At the HSE06 level, the Pt-Ni compound Pt7Ni2 in P-31m (under 7.5 GPa) shows a net moment of 0.49 μB per atom.
At the TM level, the Co-Ni compound CoNi in Pm-3m shows a net moment of 1.24 μB per atom. In the lab, Co0.5Ni0.5 (alloy, Fm-3m) shows a saturation moment per atom of 1.14 μB.
According to PBEsol+U, NiWO4 in P2/c (-2% biaxial strain in the (001) plane) (remark: not the ground state) has a net moment of 0.33 μB per atom.
According to HSE06, the W-Ru compound WRu in Pm-3m (with the lattice vectors of TiRu) (remark: doubtful) has a net moment of 0.68 μB per atom.
According to HSE06, iron palladium in I41/amd (+0.5% (001) biaxial strain) has a net moment of 1.84 μB per atom. Experimentally, unstrained FePd (disordered fcc, Fm-3m) has a saturation moment per atom of 1.5 μB (298 K, atomically disordered).
At the LDA level, the iron cobalt germanide Fe2Co3Ge in P-3m1 (-2% uniaxial deformation along [0001]) shows a net moment of 1.69 μB per atom.
According to r2SCAN, the Ru-Ni-Au compound Ru4NiAu in P4/mmm (remark: doubtful) has a net moment of 0.18 μB per atom.
According to optB88-vdW, MnRh2Al3 in P4/mmm (+1.5% biaxial strain in the (001) plane) has a net moment of 0.33 μB per atom.
According to AM05, CoAu2CuSn2 in Immm (-1.5% uniaxial strain along [100]) (remark: not the ground state) has a net moment of 0.13 μB per atom.
At the optB88-vdW level, L10 iron platinum (+3% uniaxial deformation along [100]) shows a net moment of 1.65 μB per atom. As measured, unstrained FePt (P4/mmm) has a net moment of 1.7 μB/atom.
At the LDA+SOC level, the chromium tin oxide CrSnO2 in P63/mmc shows a net moment of 0.73 μB per atom.
According to HSE06, the Yb-Lu-Co compound YbLu3Co8 in P-4m2 has a net moment of 0.89 μB per atom.
At the r2SCAN+rVV10 level, the Ni-Pd-Ag compound NiPd3Ag in C2/c shows a net moment of 0.32 μB per atom.
According to PBEsol, the Mn-Co-Ga compound Mn4CoGa in C2/m (remark: doubtful) has a net moment of 0.44 μB per atom.
According to PBEsol, the V-Cu compound V3Cu5 in Amm2 (remark: doubtful) has a net moment of 0.13 μB per atom.
At the PBEsol level, Mn4HgS2Te3 in R3m (remark: not the ground state) shows a net moment of 1.92 μB per atom.
At the HSE06 level, manganese(III) fluoride in R-3c (with the lattice vectors of CoF3) shows a net moment of 1.00 μB per atom.
According to MVS, the nickel tin oxide NiSnO2 in P63/mmc (remark: not the ground state) has a net moment of 0.47 μB per atom.
According to r2SCAN, the Mn-Co-Sn compound MnCo2Sn in Fm-3m ([110]–[001] shear strain: +2.25%) has a net moment of 1.30 μB per atom. As measured, unstrained MnCo2Sn (Fm-3m) has a saturation moment per atom of 1.27 μB.
At the LDA+U level, nickel gallate in P-3m1 shows a net moment of 0.29 μB per atom.
According to LDA, the terbium ruthenium boride TbRu2B2 in I4/mmm has a net moment of 0.00 μB per atom.
At the PBE0 level, cubic manganese hexafluorozirconate (-0.5% (001) biaxial strain) shows a net moment of 0.62 μB per atom.
At the optPBE-vdW level, the Fe-In-Sn compound Fe3InSn2 in P6/mmm (remark: not the ground state) shows a net moment of 0.93 μB per atom.
According to BEEF-vdW, lithium nickel oxide in P21/c has a net moment of 0.25 μB per atom.